DFT results

orthorhombic nickel monosilicide (NiSi) (Pmmn) was studied in PET-OMAD-S (machine-learned potential), where its volume equals 11.3 Å³ per atom. As measured, NiSi (Pnma) has a volume of 12.10 Å³/atom (diffraction).

monoclinic TaWC₂ (010) (C2/m) (thickness t = 4.7 Å) was studied in PET-MAD-S 1.6 (machine-learned potential), where its surface energy equals 3.21 J/m².

A neutral Ni monovacancy (VNi) in orthorhombic CoNiB (Fmmm) (24-atom simulation cell, -2.4% equibiaxial strain parallel to (100), a {001} plane of the underlying tetragonal lattice) was studied in PBEsol (remark: doubtful), where its net spin moment of the cell equals 4.562 μB.

Within SevenNet-l3i5 (machine-learned potential), neutral interstitial O (Oᵢ) in cubic Laves phase CaRh₂ (24-atom host supercell, Ca-rich regime) is found to have a formation energy of -0.48 eV.

Within PBEsol, trigonal Al₂AsBi (112̄0) (P3m1) (thickness t = 4.2 Å) is found to have a computed smallest direct gap of 1.580 eV.

Within LDA, a neutral Ga monovacancy (VGa) (site 2 of 3) in trigonal Ga₃Al₃PSb₅ (P3m1) (36-atom simulation cell, with respect to the elemental phases) (remark: doubtful) is found to have a formation energy of 2.03 eV.

Within SevenNet-l3i5 (machine-learned potential), rhombohedral LiAgBi₂O₆ (R3) is found to have a formation energy of -0.89 eV per atom.

rhombohedral ScZnAlO₄ (R3m) was studied in PBEsol, where its lattice constant a equals 3.218 Å, its lattice constant c equals 25.27 Å, its density equals 4.425 g/cm³, its mean distance to the nearest neighbour equals 1.926 Å and its shortest distance between two atoms equals 1.858 Å.

rhombohedral Mg₂BeCd₂Te₅ (R3m) was studied in PBE, where its hole mass (harmonic mean over directions) equals 0.322 m_e, its shear modulus (Hill average) equals 13.92 GPa, its Young's modulus (Hill average) equals 37.12 GPa, its elastic constant C11 equals 55.37 GPa and its elastic constant C12 equals 26.59 GPa.

Within PBE, a (101̄0) slab of gallium nitride (GaN) (thickness t = 11.0 Å) is found to have an ionization potential of 5.67 eV. As measured, GaN (P63mc) has an ionisation energy of 7.5 eV (p-type; sum of electron affinity and band gap).

Within HSE06@PBE, monoclinic zirconia (001) (thickness t = 10.6 Å) is found to have an ionization potential of 8.37 eV.

Within BLYP, monoclinic ordered Sn₀.₁₂₅Ge₀.₁₂₅Si₀.₇₅O₂ (C2) is found to have a hole mass (harmonic mean over directions) of 3.428 m_e.

Within PET-MAD-S 1.6 (machine-learned potential), S-site N (NS) in trigonal WSSe (P3̄m1) ((0001) biaxial strain ε∥ = +1.5% (ordered-cell indexing), 1 of 8 sublattice sites) (remark: doubtful: it includes the strain energy of another functional's geometry) is found to have a substitution energy of 1.48 eV.

C11b tungsten disilicide (001) (thickness t = 15.6 Å) was studied in AM05, where its density of states within about 0.2 eV of the Fermi level equals 0.362 states/eV per atom.

A (101̄0) slab of indium nitride (InN) (thickness t = 12.3 Å) was studied in PBE+D3(BJ), where its computed band gap equals 0.21 eV. Experiment gives bulk InN (P63mc) a band gap of 0.7 eV (300 K, direct).

Se-site Te (TeSe) (3-fold site) in lacunar spinel GaNb₄Se₈ (12.5% Te-doped) was studied in r2SCAN (remark: doubtful), where its density of states within about 0.4 eV of the Fermi level equals 0.426 states/eV per atom.